{"compound": "ScB3N4", "space_group": "Pm", "method": "rev-vdW-DF2", "formation energy [eV per atom]": -1.1}
{"compound": "Al3P2As", "space_group": "P3m1", "system": "-1.6% equibiaxial strain in (0001)", "method": "DFT-PBEsol", "lowest optical phonon at the zone centre (negative if imaginary) [cm⁻¹]": 72.49, "mean electronic relative permittivity": 8.669}
{"compound": "fluorite-type barium chloride", "system": "+1.5% uniaxial deformation along [001], cell otherwise fixed", "method": "DFT (LDA)", "lowest optical phonon at the zone centre (negative if imaginary) [cm⁻¹]": 138.7, "mean electronic relative permittivity": 3.105}
{"compound": "ScTaO4", "space_group": "Pc", "system": "-1% biaxial strain in the (010) plane", "method": "DFT-r2SCAN", "lattice constant a [Å]": 4.985, "lattice constant b [Å]": 5.120, "lattice constant c [Å]": 5.126, "density [g/cm³]": 7.452, "mean distance to the nearest neighbour [Å]": 1.997, "shortest distance from Sc to its first shell of neighbours [Å]": 2.062}
{"compound": "vanadium bismuth antimonide (V6BiSb)", "space_group": "P-6m2", "method": "DFT-PBE", "density of states within about 0.2 eV of the Fermi level [states/eV per atom]": 0.886}
{"compound": "Y2OTe2", "space_group": "P-6m2", "method": "MACE-MPA-0 (machine-learned potential)", "bulk modulus [GPa]": 50}
{"compound": "beta-Y2Si2O7", "space_group": "C2/m", "system": "+1% uniaxial strain along [010]", "method": "DFT-PBE", "calculated band gap [eV]": 4.8}
{"compound": "Eu3La4Pd3 intermetallic", "space_group": "P63mc", "method": "PBE+U", "net magnetic moment [μB per atom]": 2.3}
{"compound": "WMo", "space_group": "Cmmm", "method": "LAK", "density of states within about 0.2 eV of the Fermi level [states/eV per atom]": 0.437, "mean Fermi velocity [10⁵ m/s]": 7.993}
{"compound": "tin mercury selenide (SnHgSe2)", "space_group": "P-6m2", "method": "r2SCAN+rVV10", "formation energy [eV per atom]": -0.1}
{"compound": "tin zinc selenide (Sn4ZnSe5)", "space_group": "I4/mmm", "method": "DFT-PBEsol", "remark": "doubtful", "density of states within about 0.2 eV of the Fermi level [states/eV per atom]": 0.089}
{"compound": "pyrochlore lanthanum dititanate", "method": "DFT-PBE", "hole mass (harmonic mean over directions) [m_e]": 0.669}
{"compound": "mercury tin fluoride (Hg2SnF6)", "space_group": "P-31m", "method": "DFT-r2SCAN", "bulk modulus [GPa]": 52}
{"compound": "ordered Sn0.5Ge0.5S", "space_group": "P21/m", "system": "keeping the SnGeSe2 lattice", "method": "SCAN", "remark": "doubtful", "mean electron effective mass [electron masses]": 0.35}
{"compound": "TaVCSi", "space_group": "R3m", "method": "DFT-PBE", "density [g/cm³]": 8.718, "mean distance to the nearest neighbour [Å]": 2.226, "lattice constant a [Å]": 3.038, "lattice constant c [Å]": 19.44, "mean distance from the V site to its 3 nearest neighbours [Å]": 2.027}
{"compound": "WSi2 (tungsten disilicide)", "space_group": "Fm-3m", "method": "rSCAN", "density of states within about 0.2 eV of the Fermi level [states/eV per atom]": 0.740}
{"compound": "MoAg intermetallic", "space_group": "P4/mmm", "method": "DFT-PBEsol", "lowest optical phonon at the zone centre (negative if imaginary) [cm⁻¹]": 129.5}
{"compound": "In2GaAlP4", "space_group": "Cm", "system": "-1% biaxial strain in the (001) plane", "method": "DFT-PBEsol", "remark": "without LO-TO splitting", "highest zone-center phonon frequency [cm⁻¹]": 433}
{"compound": "gallium aluminum nitride (GaAl5N6)", "space_group": "P31m", "system": "+2% biaxial strain parallel to (11-20), zero out-of-plane strain", "method": "DFT-PBE", "static dielectric constant": 10}
{"compound": "Ti3Ag intermetallic", "space_group": "Pm-3m", "method": "MACE-MPA-0 (machine-learned potential)", "volume [Å³ per atom]": 17, "observed": "Ti3Ag (P4/mmm): volume = 17.31 Å³/atom (diffraction)"}
{"compound": "TaMoS2Se2", "space_group": "P3m1", "system": "shear strain of +1.5% between the [1-100] and [11-20] directions", "method": "PBE+D3(BJ)", "calculated band gap [eV]": 0.0}
{"compound": "CoPd intermetallic", "space_group": "P3m1", "system": "+2.4% uniaxial deformation along [0001], cell otherwise fixed", "method": "DFT-PBE", "density of states within about 0.2 eV of the Fermi level [states/eV per atom]": 1.073, "spin polarisation near the Fermi level [%]": -68.65, "largest spin moment on one atom [μB]": 2.058, "energy relative to the unstrained cell [meV/atom]": 6.970, "uniaxial stress, positive in tension [GPa]": 6.663, "observed": "unstrained CoPd (alloy, Fm-3m): ordered moment = 2 μB (for Co, neutron diffuse scattering)"}
{"compound": "Ge2Al2Te5", "space_group": "P-3m1", "method": "DFT (LDA)", "formation energy [eV per atom]": -0.2}
{"compound": "rhombohedral BiFeO3", "space_group": "R3c", "system": "+3.6% biaxial strain in the (0001) plane", "method": "WC", "net magnetic moment [μB per atom]": 0.0, "observed": "BiFeO3 (perovskite): saturation moment per atom = 0.01 μB (in a saturating field, 5 K, weak ferromagnetism of canted antiferromagnet, epitaxial film, SQUID magnetometry)"}